Calculations on HfSSe (space group P2/m, monoclinic) with hybrid DFT (HSE06) yield a computed energy gap of 1.28 eV. With DFT-PBEsol, we obtain for Al2Ga3InN6 (space group Cm, monoclinic) (+1.5% biaxial strain in the (010) plane) a computed energy gap of 1.47 eV. In the lab, unstrained WMoS4 (alloy, P63/mmc) shows a band gap of 1.4 eV (photoluminescence at ambient conditions). With GW (G0W0 from PBE), we obtain for WMoS4 (space group P-6m2) (+3% biaxial strain in the (0001) plane) a computed energy gap of 0.94 eV. Measurements on GeO2 (P3121) find a band gap of 6.6 eV (hexagonal, quartz type). Calculations on quartz-type GeO2 with GW (G0W0 from PBE) yield a computed energy gap of 5.94 eV. Calculations on ordered CoP0.5As0.5 (space group Pmc21, orthorhombic) (-1.2% biaxial strain in the (001) plane) with DFT-PBE yield a computed energy gap of 0.00 eV. Experiment gives HfS2 (1T, CdI2-type, P-3m1) a band gap of 1.99 eV (300 K, optical absorption). With GLLB-SC, we obtain for HfS2 (space group P42/nmc, tetragonal) a computed energy gap of 1.71 eV. Calculations on ordered PdGe0.25Si0.75 (space group P21/m, monoclinic) with DFT-PBEsol yield a computed energy gap of 0.00 eV. With GLLB-SC, we obtain for GeN4Pb2Zr (space group Cm, monoclinic) (-3% biaxial strain in the (100) plane) a computed energy gap of 2.87 eV. With DFT-PBEsol, we obtain for OsTcO6 (space group P4/mmm) (at 8 GPa) a computed energy gap of 0.00 eV. With hybrid DFT (HSE06), we obtain for an atomically thin sheet of ordered W0.25Mo0.75S3 a computed energy gap of 0.00 eV. As measured, unstrained GaLiS2 (Pna21) has a band gap of 4.15 eV. Calculations on GaLiS2 (space group P21, monoclinic) (+1.2% uniaxial strain along [100]) with HSE06@PBE yield a computed energy gap of 3.47 eV. Experimentally, HfO2 (phase not stated) has a band gap of 5.93 eV. Calculations on rutile HfO2 (space group P42/mnm) with PBEsol0 yield a computed energy gap of 6.28 eV. With HSE06@PBE, we obtain for Hf2LaNaO6 (space group Amm2, orthorhombic) a computed energy gap of 5.63 eV. Calculations on Al2Cs2O3S (space group R-3m, rhombohedral) (+0.75% biaxial strain in the (0001) plane) with HSE06@PBE yield a computed energy gap of 4.58 eV. With DFT-PBE, we obtain for Bi2Mn3Zr3 (space group R32, rhombohedral) (no spin) a computed energy gap of 0.00 eV. With DFT (LDA), we obtain for ordered W0.5Mo0.5Se0.5Te1.5 (space group P3m1, trigonal) (-0.75% biaxial strain in the (0001) plane) a computed energy gap of 0.63 eV.